Calculated properties

Calculations on Ga4P3SCl in Pmn21 with r2SCAN+D4 yield a conduction-band effective mass of 0.75 mₑ.
Calculations on CaZr3As4 in Pm-3m with DFT-r2SCAN yield an electrical resistivity at 300 K of 35.4 μΩ·cm.
Calculations on NaNbSe2 in P63/mmc with HSE06 with spin-orbit coupling yield a difference between the direct and fundamental band gaps (HSE06+SOC) of 0.44 eV and a spin–orbit lowering of the HSE06 gap E_g of 0.01 eV.
Calculations on Li2FeInO4 in Pmm2 with DFT-r2SCAN yield a calculated VBM–CBM gap of 1.84 eV.
With DFT-r2SCAN, we obtain for NiIrBe3 in I4mm a volume of 9.6 A^3/atom.
Calculations on Li2ZnSi in F-43m with DFT-r2SCAN yield a crystallographic density D_x of 3.28 g/cm³ and an E_coh of 2.61 eV atom⁻¹.
Calculations on Lu2O2IBr in Pmm2 with DFT-r2SCAN yield a conduction-band effective mass of 0.50 mₑ.
With DFT-HSE06, we obtain for GaAsO4 in I-4 a calculated VBM–CBM gap of 5.73 eV.
With r2SCAN+rVV10, we obtain for K2PdH4 in I4/mmm a crystallographic density D_x of 2.49 g/cm³, a ΔE vs. competing phases of -27 meV/atom and an E_coh of 2.58 eV atom⁻¹.
Calculations on Li3ZrB4H in P-6m2 with DFT-r2SCAN yield a crystallographic density D_x of 2.57 g/cm³, an E_coh of 4.67 eV atom⁻¹ and an electronic DOS g(E_F) of 0.092 per eV per atom.
With HSE06+D3, we obtain for stibioclaudetite (SbAsO3) an E_f of -1.23 eV atom⁻¹.
As measured, SbSBr (Pnma) has a volume of 26.01 Å³/atom (diffraction). With optB86b-vdW, we obtain for SbSBr in Pnma a volume of 26.6 A^3/atom.
With r2SCAN+rVV10, we obtain for KTl4S2I in I4/mcm an E_f of -0.70 eV atom⁻¹.
Calculations on CsGaO2 in Imma with DFT-r2SCAN yield a magnetic moment of 0.00 μB/atom.
With r2SCAN+rVV10, we obtain for Cu2BeF6 in P21/c a volume of 10.8 A^3/atom.
Calculations on HfZr2Zn in P4/mmm with DFT-PBEsol yield a magnetic moment of 0.00 μB/atom.
Calculations on NaSbP2S6 in P21 with at 0 K, r2SCAN yield a largest clamped electro-optic coefficient of 12.80 pm/V, a clamped (n³r)_max of 160.0 pm/V and a maximum clamped EO figure of merit n³r/ε_r (ε_r in the field direction) of 13.51 pm/V.
In the lab, CuAlCl4 (P-42c) shows an optical gap of 4.3 eV (powder, diffuse reflectance edge). With DFT-HSE06, we obtain for CuAlCl4 in P-42c a calculated VBM–CBM gap of 4.47 eV.
Calculations on Li3CuCl2 in P4/nmm with optB86b-vdW yield an E_f of -1.26 eV atom⁻¹.
As measured, ZnGeAs2 (I-42d) has a band gap of 1.15 eV (chalcopyrite, 300 K). Calculations on chalcopyrite ZnGeAs2 in I-42d with DFT-HSE06 yield a calculated VBM–CBM gap of 1.12 eV.
Calculations on delafossite CuScO2 in R-3m with an independent-particle absorption spectrum (r2SCAN, shifted to HSE06's gap) yield a birefringence (λ = 589 nm) of 0.201, a n(589 nm) of 2.30 and a calculated absorption onset relative to the band gap of 0.05 eV.
With DFT-r2SCAN, we obtain for CsGaCr2O8 in P-3m1 a crystallographic density D_x of 3.52 g/cm³, a ΔE vs. competing phases of 8 meV/atom and an E_coh of 4.74 eV atom⁻¹.
Calculations on BaHg2Tl7 in P4/mmm with r2SCAN+rVV10 yield a crystallographic density D_x of 11.19 g/cm³, a ΔE vs. competing phases of 43 meV/atom, an E_coh of 2.18 eV atom⁻¹ and an electronic DOS g(E_F) of 0.41 per eV per atom.
With DFT-r2SCAN, we obtain for TlPt2S3 in P63mc an ε_∞ of 12.29.
With DFT-r2SCAN, we obtain for LuCo2B2C in I4/mmm a magnetic moment of 0.00 μB/atom.
With DFT-r2SCAN, we obtain for C14 YMg2 in P63/mmc a phonon-limited resistivity at 300 K along the most conductive direction (r2SCAN) of 37.42 μΩ·cm.
Calculations on Ac2Hg2TlGa5 in P-4m2 with DFT-PBEsol yield a volume of 23.0 A^3/atom.
With DFT-r2SCAN, we obtain for SrGe2S2 in P-3m1 a crystallographic density D_x of 3.70 g/cm³, a ΔE vs. competing phases of 67 meV/atom and an electronic DOS g(E_F) of 0.03 per eV per atom.
With r2SCAN+rVV10, we obtain for brannerite CdV2O6 an E_f of -2.34 eV atom⁻¹.
With DFT-r2SCAN, we obtain for alpha-MnSe a conduction-band effective mass of 1.19 mₑ.
With DFT-r2SCAN, we obtain for KTaS2 in P63/mmc a volume of 19.9 A^3/atom.
With r2SCAN+rVV10, we obtain for In2TiS2 in P-3m1 a solar absorptance α_s (flat surface) of 32 %, a quasi-static Q_LSPR (−ε_1/ε_2) at 633 nm of 0.66 and a 633 nm reflectivity of 66 %.